Experimentally, YSe (Fm-3m) at ambient pressure has a volume of 23.19 Å³/atom (diffraction). rock-salt yttrium monoselenide (Fm-3m) (at 1 GPa) was studied in SevenNet-l3i5 (machine-learned potential), where its volume equals 23.9 Å³ per atom. In experiments on unstrained Si (adamantine, Fd-3m), the band gap is 1.12 eV (300 K). Within PBE0@PBE, elemental silicon (Si) (C2/m) (+1.2% uniaxial strain along [100]) is found to have a computed band gap of 1.43 eV. LaLuO3 (P3m1) was studied in WC (remark: doubtful), where its mean electron effective mass equals 1.44 electron masses. Within r2SCAN, Na2La2Ti3O10 (I4/mmm) is found to have a hole mass (harmonic mean over directions) of 1.542 m_e.